Calculated properties

| Formula | Space group | Case | Method | Remark | Result | expt. |
|---|---|---|---|---|---|---|
| Ni1 Os2 Pd1 Sn4 Ta4 | I-4 | - | r²SCAN | - | electron effective mass m* 0.67 m_e | - |
| Ge1 K2 Rb2 Si1 Zn2 | Cm | 67% unlike-species pairs, Cm ordering | PET-MAD-S 1.6 (machine-learned potential) | - | bulk modulus K 16 GPa | - |
| Cu1 Ir3 La4 | Pmm2 | - | GGA-PBEsol | - | atomic volume 23.3 Å^3/atom | - |
| silica | P-3m1 | - | HSE06+D3(BJ) | - | atomic volume 9.1 Å^3/atom | SiO2 (P3221): volume 13.03 Å³/atom (diffraction) |
| CsBiCl6 | R-3m | - | PET-MAD-S 1.6 (machine-learned potential) | without LO-TO splitting | highest Γ-point phonon frequency 296 cm⁻¹ | - |
| S2 Te2 V1 W1 | P-6m2 | without spin polarization | rev-vdW-DF2 | - | electronic DOS in a window of about ±0.4 eV centered on the Fermi energy 0.738 states/eV per atom; energy relative to the ferromagnetically initialized configuration 6.09 meV per V atom | - |
| SrCuO2 | Cmcm | +1% uniaxial strain along [010] | r²SCAN | - | net spin moment 0.25 Bohr magnetons per atom | - |
| pyrite-type manganese ditelluride | Pa-3 | - | LDA (VWN) | - | net spin moment 1.44 Bohr magnetons per atom | - |
| C2 Ca1 Co1 Ni1 | I-4m2 | - | r²SCAN | - | ρ_calc 5.256 g cm⁻³; average nearest-neighbour interatomic distance 2.121 Å; cell length a 3.322 Å; cell parameter along the c axis 10.40 Å; average nearest-neighbor distance at the 4-coordinate Ni site 1.942 Å | - |
| Al1 Fe1 Ga1 | I4mm | at p = 8 GPa | PBE0 | - | calculated VBM–CBM gap 1.83 eV | - |
| Cd1 Pb1 S1 Te1 | R3m | at p = 0.5 GPa | HSE | - | atomic volume 26.9 Å^3/atom | - |
| C2H7N3O2 | P-1 | at p = 3 GPa | HISS | - | calculated smallest direct gap 5.525 eV | - |